Computed values

ordered AlP0.875As0.125 [Cm, monoclinic], lattice parameters set to Ga8P7As values; PBE+D3 (remark: doubtful); electron effective mass: 0.22 m₀
orthorhombic CrLaO3, FM ordering; PBEsol+U; net magnetic moment μ: 0.6 Bohr magnetons per atom
Ga2AlN3 (gallium aluminum nitride) [R3, rhombohedral], +1.2% (0001) biaxial strain; PET-OMat-S (machine-learned potential); volume per atom: 12 Å3/atom
Sc2In [P63/mmc], -0.5% biaxial strain in the (11-20) plane; MACE-MPA-0 (machine-learned potential); elastic strain energy: 0.463 meV per atom; average in-plane stress (tensile positive): -0.640 GPa
Gd2AlGe6 (gadolinium aluminum germanide) [C2/m, monoclinic]; PBE+U; highest spin magnetic moment among all atomic sites: 6.920 μB
Ag-Cu-Al compound Ag3Cu3Al2 [Pmm2, orthorhombic]; PET-OMat-S (machine-learned potential); ΔH_f: -0.1 eV/atom
ordered GaTe0.25Se0.75 [P3m1, trigonal]; PBE+D3(BJ); lattice constant a: 3.853 Å; length of lattice vector c: 16.11 Å; volumetric mass density: 5.157 g/cm³; nearest-neighbor distance averaged over all atoms: 2.486 Å; minimum distance from Se to its nearest neighbors: 2.498 Å; maximum distance from Se to its first-shell neighbors: 2.501 Å
Li2InV [P63/mmc], at 2 GPa; DFT (LDA); electronic DOS in a window of about ±0.2 eV centered on the Fermi energy: 0.887 states/eV per atom; spin polarisation near the Fermi level: 55.26 %; highest spin magnetic moment among all atomic sites: 2.218 μB
Co-Pt-Cu compound CoPtCu [P3m1, trigonal], -1.6% (0001) biaxial strain; DFT-PBE; electronic DOS in a window of about ±0.2 eV centered on the Fermi energy: 0.885 states/eV per atom; Fermi-surface average of v_F: 3.852 10⁵ m/s; spin polarisation near the Fermi level: -63.04 %; highest spin magnetic moment among all atomic sites: 1.717 μB
ordered In0.5Ga0.5Sb [P3m1, trigonal], +2% (0001) biaxial strain; SevenNet-0 (machine-learned potential); elastic strain energy: 4.780 meV per atom; average in-plane stress (tensile positive): 1.152 GPa
marcasite FeS2 [Pnnm, orthorhombic], -1% (001) biaxial strain; DFT-PBE; volume per atom: 13 Å3/atom; vs experiment: unstrained FeS2 (Pnnm): volume 13.61 Å³/atom (diffraction)
FeNiB2 (iron nickel boride) [I-4m2, tetragonal], -4.5% (110) biaxial strain; DFT-PBEsol; electronic DOS in a window of about ±0.2 eV centered on the Fermi energy: 0.583 states/eV per atom; spin polarisation near the Fermi level: -60.44 %; highest spin magnetic moment among all atomic sites: 0.802 μB; elastic strain energy: 66.45 meV per atom; average in-plane stress (tensile positive): -32.43 GPa
Zr2TiMoSe8 (zirconium titanium molybdenum selenide) [P2/m, monoclinic], -3% axial strain in the [010] direction; PBE+D3(BJ); lattice constant a: 6.185 Å; b: 3.444 Å; length of lattice vector c: 12.06 Å; volumetric mass density: 6.194 g/cm³; nearest-neighbor distance averaged over all atoms: 2.579 Å; minimum distance from Se to its nearest neighbors: 2.543 Å
VSnS4 (vanadium tin sulfide) [P-3m1, trigonal], -0.5% axial strain in the [1-100] direction; optB88-vdW (remark: doubtful); electronic DOS in a window of about ±0.2 eV centered on the Fermi energy: 0.311 states/eV per atom; spin polarisation near the Fermi level: 90.41 %
ordered Hg0.5Zn0.5Se [R3m, rhombohedral]; PBE0; calculated electronic band gap: 1.3 eV
Tl2SnCl6 [Fm-3m], at 1 GPa; DFT-PBEsol (remark: doubtful); m_h* (harmonic average over directions): 1.083 m₀